First-principles data

1. SiClF3 (space group Cmc21): HSE06 calculated band gap 8.02 eV
2. Cl6TcV (space group P-31m): r2SCAN+U calculated band gap 0.50 eV
3. MgZrN2 (space group R-3m): HSE06 calculated band gap 2.08 eV
4. LiMgTe2Tl (space group I-4m2): HSE06 calculated band gap 2.20 eV
5. BeCs2Te2 (space group Ibam): HSE06 calculated band gap 3.25 eV
6. sulvanite-type Cu3TaTe4: HSE06 calculated band gap 1.80 eV
7. B2O4Sr (space group P21/c): GW (G₀W₀@r2SCAN) calculated band gap 9.48 eV
8. YHf4TaGa4 (space group P4/m): r²SCAN calculated band gap 0.00 eV
9. chalcopyrite ZnGeP2 (space group I-42d): r2SCANh calculated band gap 1.92 eV; vs observed: band gap = 2.0 eV (single crystal, absorption edge and electroreflectance)
10. B6CuS3 (space group C2/m): PBE calculated band gap 0.00 eV
11. Cl6CoCs2V (space group Pmma): r²SCAN calculated band gap 0.27 eV
12. AuO2Rh (space group R-3m): r2SCAN+rVV10 calculated band gap 0.68 eV
13. B2O3 (space group Cmcm), treated as non-magnetic: r2SCAN+rVV10 calculated band gap 6.16 eV; vs observed: B2O3 (amorphous): optical gap = 7.2 eV
14. InPb8Rb5 (space group R-3m): HSE06 calculated band gap 0.33 eV
15. BiRuSe (space group P21/c): r2SCAN+rVV10 calculated band gap 0.51 eV
16. Br4CdCs2 (space group Ama2): r2SCAN+rVV10 calculated band gap 4.03 eV
17. As3K7 (space group P-6m2): HSE06 calculated band gap 0.13 eV
18. MgSe2 (space group Pnnm): HSE06 calculated band gap 2.02 eV
19. H2O2Zn (space group Cmc21): HSE06 calculated band gap 4.22 eV
20. Be2PtS3 (space group P-4m2): HSE06 calculated band gap 2.42 eV
21. Ga2Te5 (space group I4/m): r²SCAN calculated band gap 1.31 eV; vs observed: Ga2Te5 (I4/m): smallest direct gap = 1.36 eV (film, optical absorption corrected for scattering)
22. K2PdAs2 (space group Cmcm): HSE06 calculated band gap 1.56 eV
23. F4Mn (space group Cmce): r2SCAN+U calculated band gap 1.43 eV
24. Sc3RhC4 (space group C2/m): r²SCAN calculated band gap 0.00 eV